Computed values

monoclinic Mn2CoZnF8 [#10]
functional: SevenNet-0 (machine-learned potential)
volume: 13.0 Å³ per atom

RhCoCuNi [Pmm2]
functional: GGA-PBE
volume: 12.2 Å³ per atom

monoclinic WMoS2Se2 [#6]
functional: r2SCAN+D3(BJ)
volume: 19.1 Å³ per atom

monoclinic Al5P3Sb2 [#8]
functional: GGA-PBE
volume: 24.5 Å³ per atom

tetragonal ZnSnSb2 (zinc tin antimonide) [#122]
functional: PET-OMat-S (machine-learned potential)
volume: 32.8 Å³ per atom

rhombohedral CdHgS2 [#160]
functional: GGA-PBE
volume: 26.5 Å³ per atom

monoclinic SnPb2Ge8Si3 [#8]
functional: GGA-PBE
volume: 26.1 Å³ per atom

orthorhombic CoMnCTe [#31]
functional: SevenNet-l3i5 (machine-learned potential)
volume: 14.7 Å³ per atom

hexagonal YLuO3 [#194]
functional: PET-MAD-S 1.6 (machine-learned potential)
volume: 14.6 Å³ per atom

CuPd [R-3m]
functional: GGA-PBEsol
volume: 13.0 Å³ per atom
experiment: CuPd (Pm-3m): volume = 13.34 Å³/atom (diffraction)

tetragonal GaScP2 [#123]
functional: GGA-PBE
volume: 18.5 Å³ per atom

trigonal AuYS2 [#156]
functional: PET-OMat-S (machine-learned potential)
volume: 24.7 Å³ per atom

monoclinic ZrTiGe2Si2 [#5]
functional: GGA-PBEsol
volume: 15.8 Å³ per atom

cubic double perovskite caesium silver indium bromide
functional: GGA-PBEsol
volume: 32.5 Å³ per atom

MgSc4In2HfO12 [C2]
functional: MACE-MPA-0+D3(BJ) (machine-learned potential)
volume: 14.2 Å³ per atom

TiCo [Pm-3m]
functional: GGA-PBE
remark: not the ground state
volume: 13.3 Å³ per atom

tetragonal NbN (niobium(III) nitride) [#109]
functional: GGA-PBE
volume: 10.9 Å³ per atom
experiment: NbN (Fm-3m): volume = 10.47 Å³/atom (diffraction)

TaPtAl2 [I4/mmm]
functional: GGA-PBE
volume: 15.9 Å³ per atom

monoclinic NaLiNb2N4 [#10]
functional: SCAN
volume: 11.2 Å³ per atom

hcp Sr [P63/mmc]
functional: GGA-PBEsol
volume: 52.3 Å³ per atom
experiment: Sr (Fm-3m): volume = 56.32 Å³/atom (diffraction)

chalcopyrite cadmium silicon diarsenide [#122]
functional: r2SCAN meta-GGA
volume: 24.0 Å³ per atom

orthorhombic In3GaAs4 [#38]
functional: GGA-PBEsol
volume: 26.8 Å³ per atom

tetragonal MoNi4 [#87]
functional: vdW-DF2
volume: 12.6 Å³ per atom
experiment: volume = 11.66 Å³/atom (diffraction)

tetragonal Pb2HfTiO6 [#99]
functional: GGA-PBEsol
volume: 13.2 Å³ per atom

scheelite-type calcium molybdenum oxide [#88]
functional: PET-OMat-S (machine-learned potential)
volume: 13.4 Å³ per atom
experiment: volume = 12.99 Å³/atom (298 K, diffraction)

orthorhombic Ta2MoSiN2 [#38]
functional: PET-OMat-S (machine-learned potential)
volume: 13.4 Å³ per atom

rhombohedral Ga2In3As5 [#160]
functional: r2SCAN meta-GGA
volume: 26.2 Å³ per atom

rhombohedral BiSbI6 [#146]
functional: PBE+D3(BJ)
volume: 41.2 Å³ per atom

rhombohedral CuZr [#166]
functional: GGA-PBEsol
volume: 16.8 Å³ per atom

trigonal FePd2Co3Ni3 [#157]
functional: EAM (force field)
volume: 12.1 Å³ per atom

TiSi2-type titanium digermanide
functional: PET-MAD-S 1.6 (machine-learned potential)
volume: 15.9 Å³ per atom
experiment: volume = 15.97 Å³/atom (diffraction)

monoclinic Co8Si2VGe [#6]
functional: GGA-PBEsol
volume: 10.6 Å³ per atom